First-principles data

DFT-r2SCAN predicts that Hf2Ni3CuGa2 [P3m1] has an electronic DOS in a window of about ±0.4 eV centered on the Fermi energy of 0.449 states/eV per atom.

optB88-vdW predicts that Nb2C [P-3m1] has an electronic DOS in a window of about ±0.4 eV centered on the Fermi energy of 0.546 states/eV per atom.

DFT-HSE06 predicts that MoWO6 [P3] (1 + 1 superlattice) has an enthalpy of formation of -1.93 eV atom⁻¹.

DFT-r2SCAN gives IrPb2 [Fm-3m] an electronic DOS in a window of about ±0.4 eV centered on the Fermi energy of 0.420 states/eV per atom.

LDA (VWN) predicts that a two-dimensional (2D) nanosheet of CrSCl (180°-twisted bilayer, Cl-on-Cr stacking) has a highest spin moment of any atom of 2.797 μB.

optB86b-vdW predicts that Zr4CuP [P4/mcc] (remark: doubtful: it includes the strain energy of another functional's geometry) has an enthalpy of formation of -0.60 eV atom⁻¹.

DFT-PBEsol predicts that TaTiMn4B2 [Amm2] (1/1 superlattice) has a calculated VBM–CBM gap of 0.00 eV.

DFT-PBEsol predicts that Ta2MoFe [P4/mmm] has a lattice parameter a of 3.132 angstrom, a cell length c of 6.170 angstrom, a ρ of 14.09 g/cm^3, an average nearest-neighbor distance ⟨d_NN⟩ of 2.687 angstrom and an average distance from Mo to its 8 nearest neighbors of 2.725 angstrom.

DFT-PBEsol gives Zn4SeTe3 [R3m] a bulk elastic modulus of 53 GPa.

DFT-PBEsol predicts that TlAgS [P4/nmm] has a C13 of 32.05 GPa, a C33 of 39.28 GPa, a C44 of 0.56 GPa, a Γ-point frequency of the computational cell's topmost phonon branch of 230.8 cm⁻¹ and a ν (Hill average) of 0.435.

DFT-r2SCAN gives Ti3Al [P63/mmc] a lattice parameter a of 5.749 angstrom, a cell length c of 4.630 angstrom, a ρ of 4.275 g/cm^3, an average nearest-neighbor distance ⟨d_NN⟩ of 2.818 angstrom and an average distance from Al to its 12 nearest neighbors of 2.851 angstrom. Measurements on it find a = 5.798, c = 4.641 Å (D0_19, powder, 25.5 at.% Al, X-ray diffraction) and a density of 4.2 g/cm³.

DFT-r2SCAN predicts that BeHgSiGeAs4 [I-4] (3 + 3 superlattice) has an effective mass of electrons of 0.28 m₀.

DFT-HSE06 gives Yb2PdPtSb2 [P-4m2] (1 + 1 superlattice) an atomic volume of 24.3 Å³/atom.

DFT (LDA) gives a two-dimensional (2D) nanosheet of Ni2SnTe2 (parallel bilayer, Te-on-Te stacking) a vacuum work function of 5.04 eV.

DFT-PBEsol predicts that Ni4In3Sn3 [P2/m] (1/1 superlattice) has an enthalpy of formation of -0.17 eV atom⁻¹.

DFT-r2SCAN predicts that Li2Se2AsPS2 [Pm] (2/2 superlattice) has an enthalpy of formation of -0.68 eV atom⁻¹.

WC gives chalcopyrite ZnSiP2 [I-42d] a calculated VBM–CBM gap of 1.27 eV. Measurements on it find a band gap of 2.07 eV (experimental pseudodirect gap quoted from Landolt-Börnstein).

rSCAN predicts that IrSnPb [P4/nmm] (1/1 superlattice) has an atomic volume of 22.9 Å³/atom.

DFT-r2SCAN gives ZnCdC2N4 [R-3m] (1 + 1 superlattice) an atomic volume of 11.9 Å³/atom.

DFT-r2SCAN gives HfFeZn2Ag2 [P-4m2] (2/2 superlattice) a bulk elastic modulus of 113 GPa.

r2SCAN+rVV10 predicts that Zr4Co4NiPd [Pmmm] (1 + 1 superlattice) (remark: doubtful: it includes the strain energy of another functional's geometry) has an enthalpy of formation of -0.26 eV atom⁻¹.

PET-OMat-S (machine-learned potential) gives V2Cu2AlIn [P4/nmm] (2/2 superlattice) a C44 of 75.97 GPa, a ν (Hill average) of 0.295, a longitudinal sound speed in the polycrystalline material of 5.413 km s⁻¹, a polycrystalline shear wave velocity of 2.919 km s⁻¹ and a Debye temperature from elastic constants of 396.7 K.

DFT-PBEsol gives Fe4InGa [P-3m1] (1/1 superlattice) an electronic DOS in a window of about ±0.4 eV centered on the Fermi energy of 0.564 states/eV per atom, a spin polarization P close to the Fermi level of -24.85 %, a shear modulus (VRH average) of 53.16 GPa, a modulus of elasticity (Hill average) of 143.5 GPa, a C11 of 278.9 GPa and a C12 of 116.3 GPa.

EV93 gives Al2SbAs [Cmmm] (3/3 superlattice) a median optical transition energy of 4.112 eV.